## tetragonal PtAl2 (I4/mcm)
DFT-r2SCAN results
compression modulus: 146 GPa

## W2Ti2C3Si (P-3m1), +1.2% shear strain between [11-20] and [1-100]
PET-OMAD-S (machine-learned potential) results
strain energy per atom: 0.634 meV/atom
σ_shear: 1.486 GPa

## beta-Ga
DFT-PBE results
density of electronic states g(E) within roughly 0.2 eV on either side of the Fermi level: 0.365 states/eV per atom
total-energy difference E − E_I-43d: -3.69 meV/atom

## orthorhombic AuCuSn2 (Imm2)
rev-vdW-DF2 results
density of electronic states g(E) within roughly 0.4 eV on either side of the Fermi level: 0.344 states/eV per atom

## monoclinic Cd3HgZn2S6 (Cm), +2.4% [100] uniaxial strain, lateral dimensions fixed
DFT-PBE results
hole effective mass mh* harmonically averaged over directions: 0.308 mₑ
strain energy per atom: 3.472 meV/atom
σ_uniaxial (tensile > 0): 2.122 GPa

## tetragonal AuTa (P4/mmm)
CHGNet 0.3.0 (machine-learned potential) results
G_VRH: 22.38 GPa
Young's modulus (Voigt–Reuss–Hill average): 64.50 GPa
elastic stiffness c11: 212.8 GPa
elastic stiffness c12: 162.1 GPa
elastic stiffness c13: 174.3 GPa
elastic stiffness c33: 194.7 GPa

## ordered InGa0.5Al0.5Se3, two-dimensional (2D) nanosheet
DFT-HSE06 results
electron affinity (EA): 3.91 eV

## tetragonal Mn3Sn (I4/mmm)
MS2 results
magnetic moment: 0.25 μB per atom

## hexagonal ZrSiC2 (P63mc)
AM05 results
formation energy from the elements: 0.04 eV per atom

## rhombohedral Zn2HfPbO6 (R3)
rSCAN results
theoretical band gap: 1.97 eV

## monoclinic Zn2As3I (C2/c), uniaxial [010] strain of -0.75%
DFT-PBE results
atomic volume: 24.2 Å^3/atom

## cubic NbMoCo4 (F-43m), uniaxial [111] strain of +3%
DFT-PBEsol results
atomic volume: 12.0 Å^3/atom

## ordered ReS1.5Se0.5, two-dimensional (2D) nanosheet
DFT-PBE results
formation energy from the elements: -0.32 eV per atom

## hexagonal MgCuO2 (P-6m2), ε_biax = +1% in the (0001) plane
DFT-r2SCAN results
remark: doubtful: the k-mesh, or the interpolation on it, may be too coarse
strain energy per atom: 1.276 meV/atom

## Ruddlesden-Popper Sr2TiO4 (I4/mmm)
SevenNet-0 (machine-learned potential) results
atomic volume: 14.0 Å^3/atom
observed: volume = 13.58 Å³/atom (diffraction)

## CoIrAl2 (P4/mmm)
DFT-PBE results
density of electronic states g(E) within roughly 0.2 eV on either side of the Fermi level: 0.280 states/eV per atom
mean carrier speed at the Fermi energy: 4.485 10⁵ m/s
spin polarization around the Fermi energy: 33.11 %
highest spin moment of any atom: 0.369 μ_B

## Ru2Cu5Al5 (R3)
AM05 results
remark: doubtful: it includes the strain energy of another functional's geometry
formation energy from the elements: -0.16 eV per atom

## rhombohedral Zr3GeO8 (R-3m)
rigid-ion Morse (force field) results
lowest optical phonon frequency at Γ (imaginary shown as negative): -163.2 cm⁻¹

## HfTiO4 (P-4m2)
DFT-r2SCAN results
theoretical band gap: 2.81 eV
observed: HfTiO4 (orthorhombic, Pbcn): optical gap = 3.42 eV (film, as deposited, indirect allowed transition, XPS Hf:Ti 0.48:0.52, optical absorption)

## trigonal ordered Cd0.5Hg0.5BeSe2 (P3m1)
optB88-vdW results
electron effective mass: 0.09 mₑ

## trigonal ordered In0.5Ga0.5As (P3m1)
DFT-PBE results
remark: doubtful
G_VRH: 28.39 GPa
Young's modulus (Voigt–Reuss–Hill average): 72.24 GPa
elastic stiffness c11: 90.73 GPa
elastic stiffness c12: 39.16 GPa
elastic stiffness c13: 25.08 GPa
elastic stiffness c33: 116.1 GPa

## tetragonal Ca2AgGe (P4/mmm)
DFT-PBE results
remark: doubtful: the average over energy may be far from the value at the Fermi level itself, and can even change the other way
density of electronic states g(E) within roughly 0.4 eV on either side of the Fermi level: 0.390 states/eV per atom

## rhombohedral Pd14Ni6Bi7 (R-3)
DFT-PBE results
highest spin moment of any atom: 0.000 μ_B

## trigonal TiSiO4 (P-3m1), under 2 GPa pressure
DFT-r2SCAN results
hole effective mass mh* harmonically averaged over directions: 1.152 mₑ

## beta-LiAl (Fd-3m), +1% uniaxial strain along [001]
DFT-PBE results
lowest optical phonon frequency at Γ (imaginary shown as negative): 261.6 cm⁻¹

## MoO3-II
r2SCAN+rVV10 results
lowest optical phonon frequency at Γ (imaginary shown as negative): 99.18 cm⁻¹

## rhombohedral ZrSi5N8 (R-3m), same cell size and shape as GeSi5N8
DFT (LDA) results
theoretical band gap: 1.33 eV

## trigonal ordered Mg0.5Cd0.5S0.5Se0.5 (P3m1), uniaxial [11-20] strain of +3.6%
PET-OMAD-S (machine-learned potential) results
strain energy per atom: 4.138 meV/atom
σ_uniaxial (tensile > 0): 1.478 GPa

## monoclinic ordered Hf0.5Zr0.5O2 (Pc), ε_biax = -1.5% in the (001) plane
PET-MAD-S 1.6 (machine-learned potential) results
strain energy per atom: 7.591 meV/atom
⟨σ∥⟩ (tension positive): -7.375 GPa

## Sc2GaN3 (C2/m)
PET-OMAD-S (machine-learned potential) results
formation energy from the elements: -1.43 eV per atom

## Cu3Au-type Ni3Pt
TPSS results
atomic volume: 11.9 Å^3/atom

## Mn2P2O7 (P21/c), +1.6% biaxial strain in the (001) plane, other dimensions held
DFT (LDA) results
remark: not the ground state
hole effective mass mh* harmonically averaged over directions: 1.599 mₑ
highest spin moment of any atom: 4.473 μ_B
strain energy per atom: 4.221 meV/atom
⟨σ∥⟩ (tension positive): 4.322 GPa